{"formula": "hexagonal MgMoN2", "sg": "P-6m2", "xc": "PET-OMAD-S (machine-learned potential)", "formation energy [eV/atom]": -0.61}
{"formula": "Hf2MnFeIr2Al2", "sg": "P-4m2", "xc": "GGA-PBEsol", "density of states within about 0.2 eV of the Fermi level [states/eV per atom]": 0.653, "spin polarisation near the Fermi level [%]": -83.28, "largest spin moment on one atom [μB]": 0.966, "magnetocrystalline anisotropy (positive for an easy axis) [meV/atom]": -0.060, "magnetocrystalline anisotropy per volume (positive for an easy axis) [MJ/m³]": -0.670, "orbital moment of the most magnetic element [μB]": 0.064}
{"formula": "monoclinic EuMg5", "sg": "C2/m", "expt.": "EuMg5 (P63/mmc): volume = 28.07 Å³/atom (diffraction)", "xc": "GGA-PBEsol", "volume [Å³/atom]": 25.0}
{"formula": "Mo2Co3Al", "sg": "Cmmm", "case": "at 2 GPa", "xc": "r²SCAN", "lattice constant a [Å]": 4.188, "lattice constant b [Å]": 12.98, "lattice constant c [Å]": 2.694, "density [g/cm³]": 8.976, "mean distance to the nearest neighbour [Å]": 2.419, "shortest distance from Al to its first shell of neighbours [Å]": 2.322}
{"formula": "orthorhombic Nb2MoO8", "sg": "Cmm2", "xc": "SCAN", "calculated smallest direct gap [eV]": 2.055}
{"formula": "IrCo4Pt2", "sg": "R3m", "xc": "MACE-MPA-0 (machine-learned potential)", "bulk modulus [GPa]": 243}
{"formula": "trigonal LaEu2Al6Ge6", "sg": "P-31m", "xc": "GGA-PBEsol", "formation energy [eV/atom]": -0.49}
{"formula": "trigonal Na2SrO2", "sg": "P-3m1", "xc": "HSE", "calculated band gap [eV]": 4.24}